Crystal	Space group	Case	Theory	Result	experiment
NaLi2AcP2	P-3m1	-4.5% (0001) biaxial strain	DFT (r2SCAN)	lattice constant a 4.208 Å; lattice constant c 7.443 Å; density 4.739 g/cm³; mean distance to the nearest neighbour 2.643 Å; shortest distance from P to its first shell of neighbours 2.516 Å; longest distance from P to its first shell of neighbours 3.118 Å	-
Ca3LaAl8	P3m1	-	hybrid DFT (HSE06)	density of states within about 0.4 eV of the Fermi level 0.426 states/eV per atom	-
Na3Sr3AsSb2	P-62m	at 1.5 GPa	vdW-DF2	volume 30.7 Å³/atom	-
RbInO2	R-3m	-	DFT (r2SCAN)	mean electron effective mass 0.30 m_e	-
AlNbO4	F-43m	-	DFT (PBEsol)	Poisson's ratio (Hill average) 0.401; longitudinal speed of sound in a polycrystal 7.585 km/s; transverse speed of sound in a polycrystal 3.088 km/s; elastic Debye temperature 362.6 K	-
ZrPt2S2Te4	P3m1	at p = 0.5 GPa	r²SCAN+rVV10	lattice constant a 3.838 Å; lattice constant c 16.82 Å; density 8.170 g/cm³; mean distance to the nearest neighbour 2.665 Å; shortest distance from Te to its first shell of neighbours 2.645 Å; longest distance from Te to its first shell of neighbours 2.879 Å	-
Na2MgHgF6	R3	-	PET-MAD-S 1.6 (machine-learned potential)	formation energy -2.81 eV/atom	-
CdSiP2	I-42d	-	DFT (PBEsol)	lowest optical phonon at the zone centre (negative if imaginary) 63.46 cm⁻¹; mean lattice thermal conductivity at 300 K 11.88 W/(m K); lattice thermal conductivity across the c axis at 300 K 12.26 W/(m K); lattice thermal conductivity along the c axis at 300 K 11.10 W/(m K); mean lattice thermal conductivity at 300 K with a single isotope of each element 12.23 W/(m K)	thermal conductivity 13.6 W/(m K) (chalcopyrite, single crystal), thermal conductivity 13.6 W/(m K) (295 K)